Computed values

## KLiI2 (#33)
r2SCAN meta-GGA results
density: 3.24 g/cm³
energy above competing phases: 31 meV/atom
cohesive energy: 2.75 eV/atom

## Lu4YNiCu2 (P4/mmm)
r2SCAN meta-GGA results
highest vibration at Γ, without the longitudinal shift: 144 cm⁻¹
lowest optical vibration: 39 cm⁻¹
frequency of Y in step with its own copies: 85 cm⁻¹

## alpha-magnesium dihydride (#136)
r²SCAN+rVV10 results
magnetic moment: 0.0 μB/atom

## Na2CaMgSb2 (#26)
Boltzmann equation in r²SCAN+rVV10 results
mean lattice thermal conductivity at 300 K by the Boltzmann equation in r2SCAN: 1.32 W/(m K)
lattice thermal conductivity in its worst direction at 300 K by the Boltzmann equation in r2SCAN: 0.93 W/(m K)
ratio of the best direction's lattice thermal conductivity to the worst's at 300 K by the Boltzmann equation in r2SCAN: 1.64

## Bi2MnTe4 (R-3m)
r²SCAN+rVV10 results
largest atomic moment: 4.47 μB
magnetisation: 0.00 T
lead of parallel spins over the best other order: -2 meV per magnetic atom
measured: ordered moment = 4.04 μB (for Mn, 10 K, neutron powder diffraction)

## PdTe (R3m)
r²SCAN, from the optical spectrum results
plasma energy of the free electrons: 3.75 eV

## BeAsH (R3m)
DFT (PBE) results
density: 2.60 g/cm³
energy above competing phases: 222 meV/atom
cohesive energy: 2.88 eV/atom

## CsBTeS (#12)
HSE06 hybrid DFT results
calculated band gap: 2.4 eV

## Hg2TaOF5 (#1)
r²SCAN+D4 results
volume: 17 Å³/atom

## CuAuCl2 (C2/c)
optB86b-vdW results
density: 6.09 g/cm³
energy above competing phases: 98 meV/atom

## MgGaCl3 (#160)
r²SCAN+rVV10 results
density: 2.75 g/cm³
energy above competing phases: 116 meV/atom
cohesive energy: 3.36 eV/atom

## KPd2As2 (#12)
r²SCAN+rVV10 results
formation energy: -0.5 eV/atom

## barium zirconium oxide (BaZrO3) (#74)
r2SCAN meta-GGA results
electronic permittivity: 4.48
lowest optical vibration at Γ: 4 cm⁻¹
highest vibration at Γ, with the longitudinal shift: 799 cm⁻¹
mean frequency of the polar vibrations: 128 cm⁻¹
measured: BaZrO3 (Pm-3m): electronic permittivity = 4

## epsilon-titanium(II) hydride (#139)
isotropic Eliashberg theory in PBEsol results
superconducting temperature by isotropic Eliashberg theory: 0.0 K

## ZrSnSe2S2 (#164), temperature: 300
r²SCAN+rVV10 results
lattice thermal conductivity in r2SCAN with dispersion forces at 300 K in the best direction: 11.8 W/(m K)
mean lattice thermal conductivity with one isotope of each element at 300 K by the Boltzmann equation in r2SCAN: 8.41 W/(m K)
share of the heat-carrying phonons' scattering that is by four-phonon collisions at 300 K by the Boltzmann equation in r2SCAN: 6 %
free path beyond which half of the heat is carried at 300 K by the Boltzmann equation in r2SCAN: 55.4 nm

## NaLiAl2Te4 (#82), wavelength: 1550
at 1550 nm, r²SCAN carried to HSE06's gap by Miller's rule results
largest phase-matched effective d at 1550 nm: 0.00 pm/V
phase-matched d²/n³ at 1550 nm: 0.00 pm²/V²
powder's d at 1550 nm: 14.36 pm/V
d for like polarisations at 1550 nm in the best direction: 19.62 pm/V